formula, space group, case, method, remark, result, lab value
(11-20)-oriented Cu3 Ni2 Pt1 surface, "P3m1, no. 156", 3.9 Å film, HISS, doubtful: it includes the strain energy of another functional's geometry, surface energy 1.48 J m-2, -
IrSbTe, P213, "(001) surface, 9.6 Å film", vdW-DF-cx, -, ionization energy 4.87 eV, -
Cd1 Ge1 In2 N4, "I-42m, no. 121", -, rSCAN, -, orientationally averaged effective hole mass (harmonic average) 0.170 m_e, -
Ba3 Ca2 O6 Sr1, "P-62m, no. 189", -, HSEsol, -, theoretical E_gap 4.02 eV, -
Cu2 Hg1 O4, "I4_1/a, no. 88", -, vdW-DF, -, theoretical energy gap between occupied and unoccupied states 0.163 eV, -
(101)-oriented Mo3 Nb2 Ti1 surface, "P4/mmm, no. 123", 12.0 Å film, r²SCAN+SOC, -, DOS within ~0.2 eV of EF 1.033 states/eV per atom, -
Fe3 Ga4 In4 Ru1, "Imm2, no. 44", -, r2SCAN meta-GGA, doubtful: it includes the strain energy of another functional's geometry, E_f 0.19 eV/atom, -
Ag1 Ga1 Pd1 Pt1, "P4mm, no. 99", -, PET-OMAD-S (machine-learned potential), -, E_f -0.43 eV/atom, -
Hf3S3Se2Te, Cm, "sheet, 1 layer", PET-OMAD-S (machine-learned potential), doubtful: it includes the strain energy of another functional's geometry, E_f -1.36 eV/atom, -
tungstia, "P6_3/mcm, no. 193", -, HSE06 hybrid DFT, -, theoretical largest Eg near the Fermi energy 2.377 eV; theoretical energy gap between occupied and unoccupied states 2.377 eV, WO3 (P21/c): band gap = 2.75 eV (crystalline)
Ag4 Cu1 In1, "P4/mmm, no. 123", -, optPBE-vdW, -, theoretical E_gap 0.00 eV, -
molybdenum diarsenide, "C2/m, no. 12", -, PET-OMat-S (machine-learned potential), -, mean atomic volume 17.2 Å3/atom, MoAs2 (C2): volume = 16.77 Å³/atom (diffraction)